Calculated properties

Experimentally, bulk Zr3N4 (cubic Th3P4 type, I-43d) has a band gap of 1.6 eV (direct; spectroscopy combined with theory, soft X-ray spectroscopy).
Q: What does HISS give for the (11-20) facet of Zr3N4 (space group R-3m) (slab thickness = 5.1 Å)?
A: The calculated smallest direct gap is 1.946 eV.

In the lab, Mg2Si (Fm-3m) shows a volume of 21.34 Å³/atom (diffraction).
Q: What does DFT (PBEsol) give for Mg2Si (space group Fm-3m)?
A: The volume is 21 Å³ per atom.

Q: What does PET-OMat-S+D3(BJ) (machine-learned potential) give for neutral Vac(In) in GaInSc2O6 (space group R3) (40-atom supercell, referenced to the pure elements)?
A: The defect formation energy is 7.7 eV.

Task: estimate the HSE06 hybrid DFT result for Cr2SrK2O8 (space group R-3m) (remark: doubtful).
Answer: hole mass (harmonic mean over directions) 2.723 m_e